Calculated properties

* CoNiAl2 [P4/mmm], at 1.5 GPa: PBEsol (remark: without LO-TO splitting) maximum zone-center phonon frequency (no LO-TO splitting) 390 cm⁻¹
* α-titanium, +1% biaxial strain parallel to (0001): MEAM (force field) (remark: without LO-TO splitting) maximum zone-center phonon frequency (no LO-TO splitting) 255 cm⁻¹
* ringwoodite (magnesium orthosilicate): r2SCAN (remark: without LO-TO splitting) maximum zone-center phonon frequency (no LO-TO splitting) 835 cm⁻¹ [lab value: highest zone-centre phonon = 837 cm⁻¹ (spinel, powder, micro-Raman)]
* Hg$_{2}$ZnTe$_{3}$ [C2]: r2SCAN (remark: without LO-TO splitting) maximum zone-center phonon frequency (no LO-TO splitting) 188 cm⁻¹
* NaNbS$_{2}$ [P6$_{3}$/mmc], -2.25% biaxial strain parallel to (0001): PBE (remark: without LO-TO splitting) maximum zone-center phonon frequency (no LO-TO splitting) 419 cm⁻¹
* lutetium tantalate [P2/c]: PBE (remark: without LO-TO splitting) maximum zone-center phonon frequency (no LO-TO splitting) 790 cm⁻¹
* Li2PdI6 [#139]: PET-OMat-S (machine-learned potential) (remark: without LO-TO splitting) maximum zone-center phonon frequency (no LO-TO splitting) 209 cm⁻¹
* Ge3Si [P63mc], +1.5% shear strain between [0001] and [1-100]: PET-MAD-S 1.6 (machine-learned potential) (remark: without LO-TO splitting) maximum zone-center phonon frequency (no LO-TO splitting) 392 cm⁻¹
* IrPd7Ge2Si6 [Pm]: PET-OMat-S (machine-learned potential) (remark: without LO-TO splitting) maximum zone-center phonon frequency (no LO-TO splitting) 373 cm⁻¹
* Al$_{3}$PAsSb [P3m1]: LDA (remark: without LO-TO splitting) maximum zone-center phonon frequency (no LO-TO splitting) 419 cm⁻¹
* In$_{2}$GaAlO$_{6}$ [P$\bar{6}$m2]: PBE (remark: without LO-TO splitting) maximum zone-center phonon frequency (no LO-TO splitting) 694 cm⁻¹
* LaPd$_{2}$P$_{2}$ [I4/mmm]: PET-OMat-S (machine-learned potential) (remark: without LO-TO splitting) maximum zone-center phonon frequency (no LO-TO splitting) 365 cm⁻¹